Calculated properties

| Formula | Symmetry | Method | Remark | Theoretical bandgap [eV] | observed |
|---|---|---|---|---|---|
| Mn2Ti3O8 | C2/m | DFT-HSE06 | - | 3.18 | - |
| TiNiB3 | Cmcm | DFT-r2SCAN | - | 0.00 | - |
| ordered Cd0.8Zn0.2S | I-4 | GW (G0W0 from HSE06) | - | 2.79 | - |
| weberite calcium pyroantimonate | - | DFT-HSE06 | - | 3.75 | band gap = 4.02 eV |
| MgZn3Se4 | I-42m | DFT-HSE06 | - | 2.68 | - |
| CaPrNi2O6 | Pmn2_1 | DFT-r2SCAN | 4f levels left out | 0.00 | - |
| Li4BeF6 | Cc | DFT-HSE06 | - | 10.30 | - |
| CaIrO3-type alumina | - | DD-r2SCANH | - | 8.39 | Al2O3 (hR10, R-3c): band gap = 8.7 eV (ceramic, >99% purity) |
| Ti2Mn3Si | P6_3/mmc | DFT-r2SCAN | - | 0.00 | - |
| wurtzite-stannite Cu2MgSiS4 | - | DFT-HSE06 | - | 3.09 | band gap = 3.2 eV (powder, UV/Vis/NIR diffuse reflectance) |
| BiZrO4 | P-1 | DFT-HSE06 | - | 2.26 | - |
| C15 YFe2 | Fd-3m | DFT-r2SCAN | - | 0.00 | - |
| anti-Ruddlesden-Popper Ba4Sb2O | I4/mmm | DFT-HSE06 | - | 1.19 | - |
| beta-cesium sulfate | - | DFT-r2SCAN | - | 6.04 | - |
| CdMnS2 | P3m1 | DFT-HSE06 | - | 2.84 | Mn0.5Cd0.5S (alloy): optical gap = 2.24 eV (powder, direct-gap plot, (αhν)^2, diffuse reflectance Tauc plot) |
| magnesium tetraphosphide | P2_1/c | GW (G0W0 from HSE06) | - | 1.52 | - |
| AcBi3S6 | P2_1/m | HSE06 with spin-orbit coupling | - | 1.25 | - |
| Nb2Mn9Ge8 | Pnma | DFT-r2SCAN | - | 0.00 | - |
| CsSc(SeO4)2 | P-3 | DFT-HSE06 | - | 6.31 | - |
| Bi2ClF5 | Immm | an optimally tuned hybrid with spin-orbit coupling | - | 5.30 | - |
| Ag2HgSiSeS3 | Pmn2_1 | DFT-HSE06 | - | 1.37 | - |
| Ag2HgSiTe2S2 | C2 | DFT-HSE06 | - | 1.14 | - |
| Cu2HgSnTe3Se | Cm | HSEsol | - | 0.35 | - |
| Rb2SnTe4 | P2_1/c | HSEsol | - | 1.83 | - |